Computed values

Within PBE, AgSeS2 (C2, monoclinic) (ISPIN = 1) is found to have an E_f of 0.07 eV per atom.

Within HSE06, ZnBe2N2 (P42/nmc) is found to have a net spin moment of 0.00 μB/atom.

Within r2SCAN+U, MnO2 (P63/m) is found to have a calculated bandgap energy of 1.78 eV. As measured, MnO2 (β) has a band gap of 0.26 eV (thermal gap from intrinsic conduction, intrinsic conductivity vs temperature).

dysprosium hydroxide (Dy(OH)3) (P6_3/m, hexagonal) was studied in r2SCAN (remark: 4f levels left out), where its calculated bandgap energy equals 4.73 eV.

WTc3N4Cl8 (C2, monoclinic) was studied in r2SCAN+U+rVV10 (remark: the magnetic order is undecided), where its largest local moment equals 0.39 Bohr magnetons, its magnetisation μ0M equals 0.04 T and its energy change from FM to the most stable non-FM ordering equals 0.0 meV per magnetic atom.

Within r2SCAN+U, SrYFeO4 (Pmma, orthorhombic) is found to have a calculated bandgap energy of 2.18 eV.

GdThN2 (I4_1/amd, tetragonal) was studied in r2SCAN, where its shear modulus G equals 96 GPa and its elastic modulus (E) equals 243 GPa.

Within r2SCAN, Ba2Mn3CoAs4 (Ibam) is found to have a volume per atom of 22.7 Å^3/atom.

Mg2Co3Zn (P63/mmc) was studied in r2SCAN, where its volume per atom equals 13.8 Å^3/atom.

Within PBE0, Rb2MgF6 (P2/m, monoclinic) is found to have a volume per atom of 18.6 Å^3/atom.

Within HSE06, Li2PdC2 (P-3m1) is found to have a calculated direct band gap of 0.94 eV.

Within PBE+D3, C7H5N3S2 (P1, triclinic) is found to have a D_calc of 1.41 g/cm³.

Within HSE06, Pb6SiO8 (F-43m, cubic) is found to have a calculated bandgap energy of 3.12 eV.

calcite-type aluminum orthoborate was studied in r2SCAN+D4, where its net spin moment equals 0.00 μB/atom.

Fe4AsSe7 (R3) was studied in r2SCAN, where its D_calc equals 7.26 g/cm³ and its cohesive energy of the solid equals 3.50 eV per atom.

In3Hf4Ta3O20 (P-1, triclinic) was studied in r2SCANh, where its calculated bandgap energy equals 4.61 eV.

Within r2SCAN+U, O'3-sodium nickel oxide (C2/m, monoclinic) is found to have an E_f of -1.36 eV per atom.

Cs2RbPbF6 (Fm-3m) was studied in r2SCAN, where its E_f equals -2.69 eV per atom.

Within r2SCAN+rVV10, MnRhPt2 (P4/mmm, tetragonal) is found to have a largest local moment of 3.97 Bohr magnetons, a magnetisation μ0M of 0.00 T, an absolute DOS spin polarization at EF of 0.0 % and an energy change from FM to the most stable non-FM ordering of -60 meV per magnetic atom.

Within HSE06, perovskite rubidium manganese fluoride is found to have a HSE06 bulk modulus of 66 GPa, a shear modulus (HSE06) of 32 GPa and an elastic modulus E at the HSE06 level of 82 GPa. Measurements on it find a bulk modulus of 67 GPa (from the measured elastic constants of Rousseau et al. 1974) and a shear modulus of 34.1 GPa (cubic perovskite, 295 K, Hill average of single-crystal elastic constants, ultrasonic pulse).

Within DD-r2SCANH, Be2(SO4)F2 (I-42d, tetragonal) is found to have a smallest vertical gap relative to the band gap Eg, both from DD-r2SCANH of 0.06 eV.

Within r2SCAN+rVV10, potassium metathioborate (KBS2) (C2/c, monoclinic) is found to have a volume per atom of 21.5 Å^3/atom. Measurements on KBS2 (R-3c) find a volume of 24.41 Å³/atom (diffraction).

Within r2SCAN, CsCl-type hafnium nitride is found to have a net spin moment of 0.07 μB/atom.

Within rev-vdW-DF2, AuBrF (C2/m) is found to have a volume per atom of 22.3 Å^3/atom.